r²SCAN predicts that Mn4MoN5 (R3m) has a net magnetic moment of 0.00 μB/atom. HSE06 gives BeSiB<sub>2</sub>N<sub>4</sub> (I-4, #82) a net magnetic moment of 0.00 μB/atom. r²SCAN+rVV10 gives Y<sub>2</sub>NaTe<sub>4</sub> (R-3m, #166) a net magnetic moment of 0.00 μB/atom. vdW-DF-cx gives ThBi<sub>26</sub>Te<sub>11</sub>Se<sub>8</sub>S<sub>3</sub> (R3, #146) a net magnetic moment of 0.00 μB/atom. r²SCAN gives Ti<sub>8</sub>Zr<sub>4</sub>Sc<sub>8</sub>N<sub>19</sub> (R-3m, #166) a net magnetic moment of 0.00 μB/atom. HSE06 gives Mn<sub>12</sub>Ge<sub>11</sub>O<sub>36</sub>C (P1, #1) (remark: the magnetic order is undecided) a net magnetic moment of 0.00 μB/atom. r²SCAN gives Ti3Ga2N2 (R-3m) a net magnetic moment of 0.00 μB/atom. r²SCAN predicts that PbAg<sub>2</sub>Se<sub>3</sub> (Cc, #9) has a net magnetic moment of 0.00 μB/atom. r²SCAN predicts that Cu3Ta4O12 (C2/m) has a net magnetic moment of 0.00 μB/atom. r²SCAN gives GdKF<sub>4</sub> (Pnma, #62) (remark: the magnetic order is undecided) a net magnetic moment of 1.17 μB/atom. r²SCAN gives AuPd<sub>7</sub> (Fm-3m, #225) a net magnetic moment of 0.28 μB/atom. r²SCAN+rVV10 gives Ta2O5 (C2/m) a net magnetic moment of 0.00 μB/atom. r²SCANh predicts that Sn<sub>8</sub>PtSr<sub>7</sub>O<sub>24</sub> (P4/mmm, #123) has a net magnetic moment of 0.00 μB/atom. r²SCAN+rVV10 predicts that TlKBr<sub>4</sub> (I4mm, #107) has a net magnetic moment of 0.00 μB/atom. HSEsol gives cadmium titanate (P6<sub>3</sub>/mmc, #194) a net magnetic moment of 0.00 μB/atom. r²SCAN+rVV10 gives In<sub>2</sub>Te<sub>2</sub>Se (Cc, #9) a net magnetic moment of 0.00 μB/atom. r²SCAN gives SnHfO<sub>4</sub> (P2/m, #10) a net magnetic moment of 0.00 μB/atom. r²SCANh predicts that AlSc<sub>4</sub>Y<sub>7</sub>N<sub>12</sub> (P3m1, #156) has a net magnetic moment of 0.00 μB/atom. In the lab, MnCoNiGa (F-43m) shows a saturation moment per atom of 1.117 μB (5 K, SQUID magnetometry). r²SCAN predicts that MnCoNiGa (I-4m2) has a net magnetic moment of 1.34 μB/atom. r²SCAN predicts that KGd2H2Se2 (P63/mmc) (remark: the magnetic order is undecided) has a net magnetic moment of 2.11 μB/atom. r²SCAN gives ZnZr<sub>3</sub> (Pm-3n, #223) a net magnetic moment of 0.00 μB/atom. r²SCAN predicts that Sn<sub>2</sub>Nb (Fddd, #70) has a net magnetic moment of 0.00 μB/atom. optB86b-vdW gives MoW<sub>3</sub>As<sub>8</sub>Te<sub>8</sub> (R3m, #160) a net magnetic moment of 0.00 μB/atom. r²SCAN+rVV10 gives thorium nitride chloride (R-3m, #166) a net magnetic moment of 0.00 μB/atom.